rhombohedral HgCaCs$_2$F$_6$ (R3) was studied in DFT (r2SCAN), where its bulk modulus equals 24 GPa.
Within r2SCAN+rVV10, trigonal Zn$_3$Mg$_9$As$_4$Te$_6$ (P3m1) is found to have a bulk modulus of 58 GPa.
m-lanthanum orthovanadate was studied in DFT (r2SCAN), where its bulk modulus equals 105 GPa. In the lab, LaVO4 (P21/c) shows a bulk modulus of 106 GPa (equation of state).
rhombohedral perovskite praseodymium orthoaluminate was studied in DFT (r2SCAN), where its bulk modulus equals 205 GPa.